Simulation summary

* ordered BaZr0.5Ti0.5O3 in P4mm, no. 99: PBE calculated band gap Eg 2.37 eV; vs observed: BaZr0.5Ti0.5O3 (alloy, Pm-3m): band gap = 3.3 eV (diffuse reflectance)
* ScInAl2O6 (scandium indium aluminum oxide) in R3, no. 146, -4.5% uniaxial deformation along [0001], cell otherwise fixed: WC calculated band gap Eg 3.05 eV
* PtZrS2Se2 in P-3m1, no. 164, in the unit cell of TiPtS2Se2: PBE calculated band gap Eg 0.00 eV
* ScSn2TaO6 (scandium tin tantalum oxide) in Pmm2, no. 25: PBE calculated band gap Eg 1.65 eV
* Ge2Sc2S5 in P-3m1, no. 164: LDA calculated band gap Eg 0.71 eV
* La3ReO8 (lanthanum rhenium oxide) in Cmcm, no. 63, applied [010]–[100] shear of +1.12%: PBE calculated band gap Eg 1.91 eV
* Si5C3Ge2 in R3m, no. 160: GFN1-xTB (tight binding) calculated band gap Eg 0.00 eV
* Nb-Mn-Al compound NbMn2Al in Fm-3m, no. 225, +1% biaxial strain in (001), no Poisson relaxation: LDA calculated band gap Eg 0.00 eV